Simulation summary

Crystal & Space group & Case & expt. & Method & Remark & Result \\
\hline
HfZr2CN2 & P3m1 & neutral H interstitial, 24-atom cell, from the pure elements & - & DFT-r2SCAN & - & defect formation energy 1.53 eV \\
MoWSeS$_{3}$ & P3m1 & - & - & rev-vdW-DF2 & - & theoretical bandgap energy 0.73 eV \\
hexagonal WSi$_{2}$ & P6$_{2}$22 & - & a = 4.614, c = 6.414 Å (CrSi2 type, hexagonal, 300 K), density 10.12 g/cm³ (CrSi2 type (C40), X-ray density) & DFT-PBEsol & - & a-axis lattice constant 4.576 Å; unit cell dimension c 6.603 Å; density 9.985 g/cm³; mean nearest-neighbour distance 2.561 Å; shortest interatomic distance d$_{min}$ 2.555 Å \\
P & - & Ge substituting for P in a sheet, 1 in 32 & - & DFT-r2SCAN & - & ionisation energy 6.03 eV \\
3R-WS$_{2}$ & - & 2D sheet, layer number N = 1 & - & PBE+D3(BJ) & - & cleavage energy 0.55 J m-2 \\
zinc-blende SiC & - & - & - & GFN1-xTB (tight binding) & - & frequency of the highest optical mode at Γ in the computed cell 712.8 cm^-1; alloy formation energy referenced to the Fd$\bar{3}$m phases of carbon and silicon 27.52 meV/atom \\
(100)-oriented In$_{3}$Sc$_{2}$YN$_{6}$ surface & C2/m & d$_{slab}$ = 20.9 Å & - & DFT-r2SCAN & - & conduction band minimum below the vacuum level 2.65 eV \\
PdAg2 & C2/m & (100) surface, 4.2 Å film & - & EAM (force field) & - & γ$_{surf}$ 1.41 J m-2 \\
MoWSi$_{4}$ & - & slab model of the (100) surface, approximately 8 Å in thickness, {001}-oriented in the parent tetragonal frame, germanium in place of the outermost silicon & - & DFT-PBEsol & - & average DOS within approximately ±0.2 eV of the Fermi level 0.591 states/eV per atom \\
ScBiO3 & R3c & - & - & HSEsol & - & theoretical largest eigenvalue gap in the neighborhood of the Fermi level 4.205 eV; theoretical HOMO-LUMO energy gap ΔE$_{HL}$ 4.205 eV \\
TaWMo & Fmm2 & (100) surface, 4.8 Å film & - & DFT-r2SCAN & - & average DOS within approximately ±0.2 eV of the Fermi level 1.278 states/eV per atom \\
CuCaP & P6$_{3}$/mmc & neutral missing Ca atom, relative to the pure elements, supercell of 24 atoms & - & WC & doubtful: it includes the strain energy of another functional's geometry & defect formation energy 3.63 eV \\
ordered GaTe0.25Se0.25S0.5 & P3m1, No. 156 & Sn replacing Ga (site 4 of 4), on 1 of 16 sublattice sites & - & vdW-DF-cx & doubtful: it includes the strain energy of another functional's geometry & substitutional energy 1.29 eV \\
Sc$_{2}$O$_{3}$ & R$\bar{3}$c & - & Sc2O3 (Ia-3): Poisson's ratio 0.288 (polycrystal, 99.8% dense, ultrasonic pulse-echo), longitudinal speed of sound 8.8 km/s (at room temperature, by ultrasonic pulse-echo, on a polycrystal), transverse speed of sound 4.801 km/s (polycrystal, 99.8% dense, ultrasonic pulse-echo) & DFT-PBE & - & c$_{44}$ 83.55 GPa; ν$_{VRH}$ 0.297; polycrystalline P-wave velocity 8.571 km/s; v$_{t}$ (polycrystal) 4.608 km/s; elastic Debye temperature θ$_{D}$ 671.2 K \\
(101)-oriented Fe$_{2}$KAs$_{2}$ surface & I4/mmm & d$_{slab}$ = 3.6 Å & - & PW91 & - & E$_{vac}$ − E$_{F}$ 4.27 eV \\
ZrMoN2 & P-6m2 & (11-20) surface, 9.0 Å film & - & DFT-PBE & - & average DOS within approximately ±0.2 eV of the Fermi level 0.668 states/eV per atom \\